PET-MAD-S 1.6 (machine-learned potential) gives As6HfSr in Cm, No. 8 a ΔH_f of -0.43 eV per atom. r2SCAN meta-GGA gives Li7NbO6 in R3, No. 146 (+2% biaxial strain parallel to (0001)) a m_h* (harmonic average over directions) of 1.257 m_0. PET-MAD-S 1.6 (machine-learned potential) gives CdCl6Cs2Pb in Fm-3m, No. 225 a Hill shear modulus of 11.80 GPa, an aggregate Young's modulus Y (VRH) of 31.16 GPa, an elastic stiffness c11 of 54.77 GPa, an elastic stiffness c12 of 15.88 GPa, an elastic stiffness c44 of 8.35 GPa and a VRH Poisson's ratio of 0.320. When YF3 (Pnma) is measured, the volume is 11.95 Å³/atom (diffraction). RPBE gives YF3 in Pm-3m (started as Pm-3m) an average volume per atom of 21.4 Å³/atom. GGA-PBE predicts that AlCu2Sb in Pmn21, No. 31 (under uniaxial strain of -1.5% in the [001] direction) has a unit-cell edge length a of 4.107 Å, a cell parameter along the b axis of 6.655 Å, a lattice parameter c of 4.964 Å, a theoretical density of 6.752 g/cc, a mean nearest-neighbour (NN) spacing of 2.543 Å and a shortest Al–X distance (X in the first shell) of 2.508 Å. revTPSS predicts that NbWC2 in Pmm2 has a calculated band gap of 0.00 eV. HSE06@PBE predicts that rhombohedral perovskite AlBiO3 (-3% biaxial strain parallel to (0001)) has a calculated smallest valence-to-conduction band gap at the same k-point of 3.982 eV. MACE-MPA-0 (machine-learned potential) gives PdS in Fm-3m, No. 225 a Hill shear modulus of 26.70 GPa, an aggregate Young's modulus Y (VRH) of 74.25 GPa, a total energy with respect to the P42/m structure of 204.7 meV per atom, a VRH Poisson's ratio of 0.390, a speed of sound (longitudinal, polycrystalline) of 4.579 km/s and a S-wave velocity of the polycrystalline material of 1.942 km/s. HSE06@PBE gives InAl3As4 in Amm2 (on the lattice of GaAl3As4) a calculated smallest valence-to-conduction band gap at the same k-point of 1.908 eV. In the lab, unstrained Cl6Cs2Sn (Fm-3m) shows a volume of 30.97 Å³/atom (diffraction). r2SCAN meta-GGA predicts that vacancy-ordered double perovskite Cl6Cs2Sn (-1.5% biaxial strain parallel to (001)) has an average volume per atom of 31.3 Å³/atom. PET-MAD-S 1.6 (machine-learned potential) predicts that Ga3AlO6 in Cm (+2% uniaxial strain along [010], other dimensions held) has a strain energy of 4.284 meV per atom and a uniaxial stress σ (positive in tension) of 6.664 GPa. MACE-MPA-0 (machine-learned potential) gives Cd2GeMgO4 in P3m1, No. 156 an average volume per atom of 15.0 Å³/atom.